## Ti$_2$Al intermetallic in Pnma, #62, (001) surface, 12.6 Å thick film
PBEsol results
work function: 3.73 eV

## V$_4$Cr$_3$ intermetallic in Cm, #8, (010) surface, 5.8 Å thick film
r²SCAN results
computed band gap: 0.00 eV

## monoclinic LaNbO$_4$, Re$_{\mathrm{Nb}}$, sublattice concentration 1/4
MACE-MPA-0 (machine-learned potential) results
substitution energy: 4.92 eV

## Sc3Zn2Ga in P4/mmm, neutral H interstitial, 24-atom cell
r²SCAN results
density of states within about 0.4 eV of the Fermi level: 0.589 states/eV per atom

## potassium sodium cadmium fluoride K$_2$NaCdF$_6$ in I4/m, #87, (100) surface, 6.0 Å thick film
r²SCAN results
work function: 7.96 eV

## BaTa$_2$Se$_3$S$_3$ in Cm, #8
PET-MAD-S 1.6 (machine-learned potential) results
elastic Debye temperature: 184.4 K

## iron aluminum germanide Fe$_3$Al$_2$Ge in P6$_3$/mmc, #194, (10$\bar{1}$0) surface, 4.2 Å thick film
r²SCAN results
density of states within about 0.2 eV of the Fermi level: 0.550 states/eV per atom
spin polarisation near the Fermi level: -54.04 %
largest spin moment on one atom: 2.795 μB

## HfCu$_8$In$_3$ intermetallic in Cm, #8, Sn$_{\mathrm{In}}$ (next to 12 Cu, 3 Hf and 1 In), sublattice concentration 1/9
optPBE-vdW results
remark: doubtful: it includes the strain energy of another functional's geometry
substitution energy: 0.28 eV

## BaAuNiSn$_2$ intermetallic in P4/nmm, #129
r²SCAN results
computed band gap: 0.00 eV

## SrLaIr$_2$Ga$_2$ intermetallic in P$\bar{3}$m1, #164, Pt$_{\mathrm{Ir}}$, sublattice concentration 1/8
r²SCAN results
density of states within about 0.4 eV of the Fermi level: 0.555 states/eV per atom

## FeCo2Ga in Fm-3m, Cd substituting for Fe, 1 in 8
PBEsol results
density of states within about 0.4 eV of the Fermi level: 0.536 states/eV per atom
spin polarisation near the Fermi level: -4.59 %
net spin moment of the cell: 34.38 μB
largest spin moment on one atom: 2.778 μB

## lithium barium rhenium nitride LiBa$_2$ReN$_4$ in P2$_1$/m, #11
r²SCAN results
lattice constant a: 6.540 Å
lattice constant b: 6.002 Å
lattice constant c: 7.484 Å
observed: a = 6.51, b = 5.989, c = 7.374 Å (single crystal, single-crystal X-ray diffraction, on the paper's own axes)